DFT results

Q: What does HSE06 hybrid DFT give for Ca2 H5 Ir1 in I4mm?
A: The theoretical bandgap energy is 1.59 eV.

Task: estimate the HSE06 hybrid DFT result for ilmenite-type LiTaO3 in R-3.
Answer: theoretical bandgap energy 6.08 eV
In experiments on LiTaO3 (R3c), the band gap is 4.8 eV.

Q: What does HSE06 hybrid DFT give for Al2 Se2 Te1 in Cmc21?
A: The theoretical bandgap energy is 2.62 eV.

Task: estimate the HSE06 hybrid DFT result for Cl6 Er1 Na3 in P21/c (remark: 4f levels left out).
Answer: theoretical bandgap energy 6.83 eV

Q: What does HSE06 hybrid DFT give for Bi1 Cl1 Hg1 O2 in P21/m?
A: The theoretical bandgap energy is 3.12 eV.

Q: What does HSE06 hybrid DFT give for K2 S4 Zn3 in P-4m2?
A: The theoretical bandgap energy is 2.88 eV.
In the lab, K2 S4 Zn3 (P2/c) shows a band gap of 3.7 eV (powder, diffuse reflectance).

Q: What does r2SCAN meta-GGA give for orthorhombic Ni2Si?
A: The theoretical bandgap energy is 0.00 eV.
When it is measured, the band gap is 0 eV (metallic, no gap).

Task: estimate the HSE06 hybrid DFT result for K3 O4 V1 in P213.
Answer: theoretical bandgap energy 5.74 eV

Task: estimate the HSE06 hybrid DFT result for Ge1 Mg2 S4 in Fd-3m.
Answer: theoretical bandgap energy 1.25 eV

Q: What does HSE06 hybrid DFT give for rocksalt EuO?
A: The theoretical bandgap energy is 0.22 eV.
As measured, it has an optical gap of 1.12 eV (rock salt, 4f-5d absorption edge).

Task: estimate the r2SCAN meta-GGA result for Co1 O3 Rh1 in R3c.
Answer: theoretical bandgap energy 0.82 eV

Task: estimate the DD-RSH-CAM with spin-orbit coupling result for Ag1 Cd1 In1 S3 in P1.
Answer: theoretical bandgap energy 1.89 eV

Q: What does r²SCANh give for In2 O5 Ti1 in Pnma?
A: The theoretical bandgap energy is 3.61 eV.

Task: estimate the HSE06 hybrid DFT result for Ca1 Hg1 O2 in R-3m.
Answer: theoretical bandgap energy 3.81 eV

Q: What does r²SCAN+rVV10 give for Sr3V2O8 in R-3m?
A: The theoretical bandgap energy is 4.11 eV.
In the lab, it shows an optical gap of 3.75 eV (powder, diffuse reflectance edge).

Task: estimate the evGW0 result for Ba(OH)2·H2O in Pmc21.
Answer: theoretical bandgap energy 7.88 eV